First-principles data

## CdNbPt₂ in P4/mmm
r²SCAN+rVV10 results
volume: 16.4 Å³/atom

## GaAl₆BN₈ in P-4m2, biaxially strained by +2% in the (001) plane
DFT (r2SCAN) results
volume: 10.1 Å³/atom

## TiAuAl in P-62m
MS-PBEl results
volume: 16.6 Å³/atom

## SrCuGa in P63/mmc
DFT (r2SCAN) results
volume: 23.8 Å³/atom

## Ag2CdSnS3Se in Cm
DFT (PBEsol) results
volume: 24.5 Å³/atom

## Ba₂InO₃Br in P4/nmm, biaxially strained by +2% in the (001) plane
r²SCAN+D3(BJ) results
volume: 20.3 Å³/atom

## BaSi₂ (barium disilicide) in P6/mmm, biaxially strained by -2% in the (11-20) plane
hybrid DFT (HSE06) results
volume: 24.4 Å³/atom
measured: unstrained BaSi2 (P6/mmm): volume 26.87 Å³/atom (diffraction)

## ordered MgAuAl₀.₂₅Ga₀.₇₅ in P-43m
PET-OMAD-S (machine-learned potential) results
volume: 19.7 Å³/atom

## WNbZrSnS₈ in P-1
r²SCAN+D3(BJ) results
volume: 21.8 Å³/atom

## TiMo3CN3 in Pm-3m
SevenNet-l3i5 (machine-learned potential) results
volume: 10.3 Å³/atom

## Sr₄Te₃ in R-3m, under 1 GPa pressure
r²SCAN+rVV10 results
volume: 39.4 Å³/atom

## BaSrCdTeO6 in Cm
hybrid DFT (HSE06) results
volume: 14.3 Å³/atom

## LiVCoAl in F-43m, +2.4% biaxial strain in the (001) plane
vdW-DF-cx results
volume: 12.1 Å³/atom

## ordered Sc₂TiMg₀.₅Zn₀.₅N in I4/mmm
MACE-MPA-0 (machine-learned potential) results
volume: 16.7 Å³/atom

## Ga₂Si₂O₇ in C2/m
PBEsol+D3 results
volume: 10.4 Å³/atom

## chalcostibite CuSbS2 in Pnma, -1.6% uniaxial strain along [010]
DFT (PBEsol) results
volume: 19.9 Å³/atom
measured: unstrained CuSbS2 (Pnma): volume 20.69 Å³/atom (diffraction)

## ordered ZnS₀.₂₅Se₀.₇₅ in I-42m
Stillinger-Weber (force field) results
volume: 22.1 Å³/atom

## CsNdS₂ in P6₃/mmc
DFT (r2SCAN) results
volume: 31.2 Å³/atom

## CsHS (cesium hydrosulfide) in P2₁/m
AM05 results
volume: 31.7 Å³/atom

## Sr₂Cu₂NiO₂Se₂ in I4/mmm
DFT (PBEsol) results
volume: 16.0 Å³/atom

## NbZnCu₄ in F-43m
DFT (PBEsol) results
volume: 12.8 Å³/atom

## Sc2GeTe in P63/mmc, +2.4% uniaxial strain along [11-20]
hybrid DFT (HSE06) results
volume: 23.6 Å³/atom

## LaBN₂ in R-3m, biaxially strained by -2.25% in the (10-10) plane
PET-MAD-S 1.6 (machine-learned potential) results
volume: 16.2 Å³/atom
measured: unstrained LaBN2 (P-1): volume 12.64 Å³/atom (diffraction)

## AlAsO₄ (aluminum arsenate) in Cmmm
PET-MAD-S 1.6+D3(BJ) (machine-learned potential) results
volume: 8.9 Å³/atom
measured: AlAsO4 (P3121): volume 13.63 Å³/atom (293 K, diffraction)

## Sr₂MgSb₂ in Cmc2₁, -1.6% uniaxial strain parallel to [001]
DFT (PBEsol) results
volume: 32.8 Å³/atom

## Mg₂CuAu₄ in I4/mmm
DFT (PBEsol) results
volume: 17.4 Å³/atom

## Cu₃Au₂Sn in C2/m, biaxially strained by -3% in the (010) plane
PET-OMAD-S (machine-learned potential) results
volume: 15.1 Å³/atom

## ordered CuAl₀.₅Ga₀.₅Cl₄ in C2
PET-OMat-S (machine-learned potential) results
volume: 27.6 Å³/atom

## Pd₃Cu₂Ge in Cmmm
hybrid DFT (HSE06) results
volume: 13.8 Å³/atom

## HfZr₂Se₃Te₃ in P3m1, under 4.5 GPa pressure
HSE06+D3(BJ) results
volume: 23.6 Å³/atom

## Cd3S2Se in Immm, at 1 GPa
DFT (r2SCAN) results
volume: 20.9 Å³/atom

## Nb₃CoIr₂Al₆ in Cmmm
DFT (PBEsol) results
volume: 14.5 Å³/atom